Computed values

PET-OMAD-S (machine-learned potential) run on PdTi2Ge2 (P4/mbm) finished: V/N = 15.4 Å3/atom
DFT (r2SCAN) run on Ba2YMoO6 (Fm-3m, no. 225) finished: V/N = 14.8 Å3/atom
PET-MAD-S 1.6 (machine-learned potential) run on SnAs4S7 (Cm, no. 8) (remark: doubtful: it relaxed to a cell whose proportions differ from the given one's by over 8%) finished: V/N = 25.1 Å3/atom
DFT (PBEsol) run on In5N2P2Sb (I-4m2) finished: V/N = 22.5 Å3/atom
MACE-MPA-0 (machine-learned potential) run on Hf3Zr5O4 (Imm2) finished: V/N = 16.0 Å3/atom
rVV10 run on GeTe (C2/m, no. 12) finished: V/N = 32.4 Å3/atom; vs experiment: GeTe (Fm-3m): volume 26.81 Å³/atom (diffraction)
EAM (force field) run on TaWMo3 (Cm, no. 8) finished: V/N = 16.1 Å3/atom
vdW-DF2 run on Sc2Pt11AuIn2 (I4/mmm) finished: V/N = 18.2 Å3/atom